First-principles data

- copper(I) sulfide (Pn-3m), +1.5% equibiaxial strain in (001): r2SCAN meta-GGA volume 20 Å³ per atom; vs lab value: unstrained Cu2S (P43212): volume 15.02 Å³/atom (diffraction)
- Mg4SeTe3 (I-42m): DFT (PBE) volume 33 Å³ per atom